Within DFT-PBEsol, 4H-ZnS (P63mc) (+2% uniaxial strain along [11-20], other dimensions held) (remark: without LO-TO splitting) is found to have an ω_max(Γ) of 330 cm^-1. In experiments on unstrained ZnS (F-43m), the highest zone-centre phonon is 276.9 cm⁻¹ (inelastic neutron scattering at room temperature).
orthorhombic ordered Ga0.8Al0.2Sb0.6As0.4 (Imm2) was studied in DFT-PBEsol (remark: without LO-TO splitting), where its ω_max(Γ) equals 319 cm^-1.
orthorhombic CuSiO3 (Pmma) was studied in rVV10 (remark: not the ground state; without LO-TO splitting), where its ω_max(Γ) equals 1020 cm^-1.
ScTaN2O (Fmm2) was studied in MACE-MPA-0 (machine-learned potential) (remark: without LO-TO splitting), where its ω_max(Γ) equals 893 cm^-1.
orthorhombic PdSn2 (Pnnm) was studied in DFT (r2SCAN) (remark: without LO-TO splitting), where its ω_max(Γ) equals 184 cm^-1.
Within DFT (LDA), hexagonal SrTe (P6_3/mmc) (at 6 GPa) (remark: without LO-TO splitting) is found to have an ω_max(Γ) of 190 cm^-1.
CaNi4AsP2 (P4/mmm) was studied in hybrid DFT (HSE06) (remark: without LO-TO splitting), where its ω_max(Γ) equals 376 cm^-1.
Within r2SCAN+D3(BJ), rhombohedral CS14 (R-3m) (remark: without LO-TO splitting) is found to have an ω_max(Γ) of 1552 cm^-1.
Within DFT (r2SCAN), tetragonal Sr3Sc2O5S (P4/mmm) (remark: without LO-TO splitting) is found to have an ω_max(Γ) of 742 cm^-1.
Zr3NiAuCuAl3 (P-6) was studied in EAM (force field) (remark: without LO-TO splitting), where its ω_max(Γ) equals 316 cm^-1.
rhombohedral NaScBi2O6 (R3) (-3% biaxial strain in the (0001) plane) was studied in r2SCAN+D3(BJ) (remark: without LO-TO splitting), where its ω_max(Γ) equals 600 cm^-1.
Within DFT-PBEsol, orthorhombic SrNiPtZn2 (Cmcm) (remark: without LO-TO splitting) is found to have an ω_max(Γ) of 233 cm^-1.
hexagonal W2RhC (P6_3/mmc) was studied in DFT-PBEsol (remark: without LO-TO splitting), where its ω_max(Γ) equals 709 cm^-1.
rhombohedral Na3VH6 (R-3) (on the lattice of Na3CrH6) was studied in DFT-PBEsol (remark: without LO-TO splitting), where its ω_max(Γ) equals 1659 cm^-1.
Cd3HgZn2Te6 (Cm) (+3% biaxial strain in the (100) plane, other dimensions held) was studied in PET-MAD-S 1.6 (machine-learned potential) (remark: without LO-TO splitting), where its ω_max(Γ) equals 162 cm^-1.
Within DFT-PBEsol, tetragonal AuAlTe2 (I-42d) (remark: without LO-TO splitting) is found to have an ω_max(Γ) of 307 cm^-1.
2H-GaAs (-0.5% biaxial strain in the (11-20) plane) was studied in DFT (r2SCAN) (remark: without LO-TO splitting), where its ω_max(Γ) equals 267 cm^-1. In experiments on GaAs (P63mc), the highest zone-centre phonon is 267 cm⁻¹ (nanostructure, Raman scattering at room temperature).
orthorhombic Mn2Fe3 (Fmmm) was studied in PET-OMat-S (machine-learned potential) (remark: without LO-TO splitting), where its ω_max(Γ) equals 296 cm^-1.
Within rVV10, triclinic TaN2F4 (P-1) (remark: without LO-TO splitting) is found to have an ω_max(Γ) of 2318 cm^-1.
tetragonal CdSb2 (P4_32_12) was studied in DFT-PBEsol (remark: without LO-TO splitting), where its ω_max(Γ) equals 182 cm^-1.
Within rVV10, trigonal Zr3S4Te2 (P-3m1) (at 6 GPa) (remark: without LO-TO splitting) is found to have an ω_max(Γ) of 340 cm^-1.
rhombohedral ordered CdS0.4Se0.6 (R3m) (-1% biaxial strain in the (0001) plane) was studied in PET-OMat-S (machine-learned potential) (remark: without LO-TO splitting), where its ω_max(Γ) equals 276 cm^-1.
Within PBE0-1/3+SOC, hexagonal BiTeF (P6_3mc) (remark: without LO-TO splitting) is found to have an ω_max(Γ) of 218 cm^-1.
Within DFT-PBEsol, trigonal Mg2Zn4Se5Te (P3m1) (remark: without LO-TO splitting) is found to have an ω_max(Γ) of 316 cm^-1.